Simulation summary

At the PET-OMAD-S (machine-learned potential) level, Na4Au2CTe (Amm2, No. 38) shows a lowest zone-center optical phonon frequency (negative if imaginary) of 19.19 cm^-1.
At the PET-OMAD-S (machine-learned potential) level, a nanosheet of WTeO shows a lowest zone-center optical phonon frequency (negative if imaginary) of 88.65 cm^-1.
According to GGA-PBEsol, silver metaphosphate (R3m, No. 160) has a lowest zone-center optical phonon frequency (negative if imaginary) of -141.7 cm^-1.
At the SevenNet-l3i5 (machine-learned potential) level, PbSrIr2O6 (P-6m2, No. 187) shows a lowest zone-center optical phonon frequency (negative if imaginary) of -132.6 cm^-1.
According to PBE+D3(BJ), trigonal Te (P3121) has a lowest zone-center optical phonon frequency (negative if imaginary) of 80.40 cm^-1.
According to PET-OMAD-S (machine-learned potential), 2H-elemental silver ((0001)-plane biaxial strain: -1.2%) has a lowest zone-center optical phonon frequency (negative if imaginary) of 77.11 cm^-1.
According to SevenNet-0 (machine-learned potential), Fe13Sn3 (Pm-3m) has a lowest zone-center optical phonon frequency (negative if imaginary) of -46.07 cm^-1.
At the GGA-PBEsol level, tetragonal zirconium dihydride shows a lowest zone-center optical phonon frequency (negative if imaginary) of 1069 cm^-1.
According to r²SCAN, cristobalite-type boron phosphate (I-4, No. 82) has a lowest zone-center optical phonon frequency (negative if imaginary) of 238.2 cm^-1, a relative permittivity εr (electronic contribution, averaged over directions) of 2.529, a zero-frequency electronic refractive index (directional average) of 1.590 and a birefringence (ne − no) of 0.007. Experimentally, BPO4 (I-4) has an electronic permittivity of 2.7 (tetragonal I-4, single crystal, in the basal plane, 300 K, FTIR reflectivity), a refractive index of 1.597 (high-cristobalite type, at 589 nm, mean index) and a size of the birefringence of 0.0052 (at 1014 nm).
At the r²SCAN level, B3P2As (I-4m2, No. 119) ([100] axis strained uniaxially by -0.5%) shows a lowest zone-center optical phonon frequency (negative if imaginary) of 220.7 cm^-1.
According to revTPSS, SnSiO4 (Cmmm) has a lowest zone-center optical phonon frequency (negative if imaginary) of 129.7 cm^-1.
At the GGA-PBE level, NiBi2 (P31m, No. 157) shows a lowest zone-center optical phonon frequency (negative if imaginary) of 46.32 cm^-1.
According to MACE-MPA-0 (machine-learned potential), TiTaCV (R3m, No. 160) has a lowest zone-center optical phonon frequency (negative if imaginary) of 69.50 cm^-1.
According to Tersoff (force field), CSi3 (P3m1) (+1% uniaxial strain along [0001]) has a lowest zone-center optical phonon frequency (negative if imaginary) of 202.4 cm^-1.
At the GGA-PBEsol level, Be (P63/mmc) shows a lowest zone-center optical phonon frequency (negative if imaginary) of 473.7 cm^-1.
At the GFN1-xTB (tight binding) level, GeSi3 (P-6m2, No. 187) ((11-20)-plane biaxial strain: +0.75%) shows a lowest zone-center optical phonon frequency (negative if imaginary) of 61.91 cm^-1.